Simulation summary

Formula  Space group  System  Functional  Calculated band gap E_g [eV]  observed
Cu4FeAl5  P4/mmm  -  HSE06  0.00  -
tetragonal V₄AlSn  I422  fixed Ta₄AlSn cell  MS1  0.00  -
orthorhombic As₂SeO₆  Ccce  -  HSE12s  2.67  -
triclinic C₁₅H₁₀O₂  P1̄  at 4.5 gigapascals  r2SCAN0  2.75  -
tetragonal ordered PbS₀.₂₅Se₀.₅Te₀.₂₅  I4̄2m  -  HSE06  1.02  -
orthorhombic Cs₂Na₂ZrSe₄  C222  -  HSE06  3.41  -
Zn6S2Te3Se  P1  at 1 GPa  HSE06  2.23  -
Cs2PoI6  Fm-3m  -  DD-RSH-CAM  3.01  -
cubic TiAg  Pm3̄m  fixed TiRu cell  HSE06  0.00  -
orthorhombic Lu₂S₂Te  Immm  fixed In₂S₂Te cell  r²SCAN  1.46  -
orthorhombic Ti₂NbMoS₈  Pmm2  uniaxially strained by +2% along [100]  r2SCAN+rVV10  0.00  -
tetragonal TiNi₆Ga  P4/mmm  fixed CoNi₆Ga cell  r²SCAN  0.00  -
rhombohedral silver cyanide  R3m  under biaxial strain of +1% in the (112̄0) plane, other dimensions fixed  HSE06+D3  4.79  -
orthorhombic ordered Ga₀.₂₅Sc₀.₇₅N  Imm2  -  HSE06  2.35  -
AgCdHgBSe4  I-4  +1% uniaxial strain along [100]  evGW0@r2SCAN  0.72  -
trigonal barium disilicide  P3̄m1  -1.5% (112̄0) biaxial strain  r²SCAN  0.00  unstrained BaSi2 (orthorhombic): band gap 1.3 eV (polycrystal, resistivity vs temperature)
trigonal ordered In₀.₅Al₀.₅Sb  P3m1  -  GW (G0W0 from HSE06)  1.35  -
cubic cesium manganese chloride  -  -3% (001) biaxial strain  HSE06  5.51  -
trigonal Pb₃SeTe₂  P3̄m1  -  HSE06  1.06  -
delafossite AgAlO2  R-3m  -  SOGGA11  1.50  optical gap 3.6 eV (powder, diffuse reflectance)
hexagonal potassium hexafluorozirconate  P6̄2m  -  HSE06  8.97  -
spinel nickel germanate  -  at 7.5 gigapascals  DD-r2SCANH  3.97  -
Ca3Sc3Sn2TaO14  P321  at 6 GPa  HSE06  4.81  -
triclinic C₁₀H₁₂N₂O₄  P1̄  -  rVV10  4.04  -
ZrMnRh2  P4/mmm  -  r²SCAN  0.00  -
monoclinic Ag₂CdSnSTe₃  Cm  Cm-ordered, unlike-pair fraction 50%  HSE06  0.85  -
orthorhombic ZnSnSCl₂  Cmcm  -  r2SCAN+rVV10  2.53  -
hexagonal BaRh₃Zn₂  P6/mmm  -3.6% (0001) biaxial strain  HSE06  0.00  -
cubic Ti₃Ge  Pm3̄n  -  LDA  0.00  -
W2Ta2C3  C2/m  -  HSE06  0.00  -
tetragonal Fe₄Co₅  I4/mmm  -  HSE12s  0.00  -
triclinic Li₂MgI₄  P1̄  -  HSE06  3.38  -